orthorhombic CdZnPbO4 (Pmma, #51)
functional: MACE-MPA-0+D3(BJ) (machine-learned potential)
Voigt–Reuss–Hill shear modulus: 37.58 GPa
Young's modulus (Voigt–Reuss–Hill average): 102.2 GPa
Voigt-Reuss-Hill Poisson ratio ν_VRH: 0.360
polycrystalline longitudinal sound velocity: 4.720 km s⁻¹
polycrystalline shear wave velocity: 2.207 km s⁻¹
θD from the mean sound velocity: 308.4 K

hexagonal Fe3Ge2(11-20) surface (P-6m2, #187), t_film = 5.9 Å
functional: PBEsol
average DOS within approximately ±0.2 eV of the Fermi level: 0.988 states/eV per atom
spin polarisation in the vicinity of the Fermi level: -28.02 %
maximum local spin moment: 2.070 μB

orthorhombic tin(II) sulfate (Pnma, #62), ultrathin sheet, 2-layer stack
functional: HSE06@PBE
EA: 3.8 eV

ilmenite-type magnesium metastannate (R-3, #148), point defect Si_Sn, 1-in-8 replacement
functional: PW91
remark: doubtful: it includes the strain energy of another functional's geometry
energy of substitution: -2.4 eV

trigonal GeBiSb3Te7 (P3m1, #156), point defect Sn_Sb (site 3 of 3), 1-in-9 replacement
functional: rev-vdW-DF2
theoretical energy of the lowest unoccupied state relative to the highest occupied state: 0.000 eV

rhombohedral cadmium dichloride (R-3m, #166), ultrathin sheet, layer number N = 1
functional: HSE06@PBE
EA: 3.6 eV

monoclinic Cd2P3I(001) surface (C2/c, #15), t_film = 3.7 Å
functional: PBEsol
theoretical bandgap energy: 1.2 eV
experiment: bulk Cd2P3I (C2/c): band gap 1.74 eV (powder)

TiMoFe2 (P4/mmm)
functional: PET-OMat-S (machine-learned potential)
frequency of the lowest Γ-point optical mode (negative values denote imaginary frequencies): 152.3 cm⁻¹